Compound	Space group	Functional	Formation energy [eV per atom]	measured
orthorhombic perovskite scandium aluminate	-	PBE0	-3.44	-
half-Heusler TiIrAs	F-43m	r²SCAN+rVV10	-0.95	-
cesium lithium antimonide (CsLi2Sb)	P63/mmc	r²SCAN	-0.70	-
CaNiN	P42/mmc	r²SCAN	-0.76	-
YOAt	C2/m	HSE06+D3	-2.83	-
Sm-Pd-Au compound SmPd2Au3	P6/mmm	r²SCAN	-0.57	-
cadmium pyroniobate	Fd-3m	r²SCAN	-2.35	-
cristobalite-type BAsO4	I-4	r²SCAN	-1.80	-
NiAs-type PbPt	-	GGA-PBE	-0.22	formation enthalpy -69 kJ/mol (give or take 0.034, by direct synthesis calorimetry)
lithium barium phosphide (LiBaP)	P-6m2	r²SCAN	-1.07	-
Ca-Pt compound Ca3Pt	Pnma	r²SCAN	-0.64	-
Ir5InGa4	P4/mmm	r²SCAN	-0.39	-